DFT results

Ni [Fm-3m]; DFT (LDA); elastic constant C12 209.9 GPa; elastic constant C44 155.2 GPa; largest spin moment on one atom 0.623 μB [experiment: C12 = 150 GPa (10 MHz pulse-echo), C44 = 124.7 GPa (cubic, single crystal, 298 K), ordered moment = 0.6 μB (fcc, for Ni, 0 K, neutron diffraction)]
fcc Co; DFT-r2SCAN; elastic constant C12 173.6 GPa; elastic constant C44 162.9 GPa; largest spin moment on one atom 1.875 μB; Poisson's ratio (Hill average) 0.285; longitudinal speed of sound in a polycrystal 6.225 km/s; transverse speed of sound in a polycrystal 3.411 km/s [experiment: C12 = 160 GPa (298 K), C44 = 92 GPa (298 K), Poisson's ratio = 0.337 (β (fcc), 298 K); Co (P63/mmc): longitudinal speed of sound = 5.827 km/s (298 K), transverse speed of sound = 3.1 km/s (293 K); Co (cubic close-packed (fcc), nanocrystalline, Fm-3m): ordered moment = 1.8 μB (film, 21.6 nm, for Co, 300 K, SQUID magnetometry)]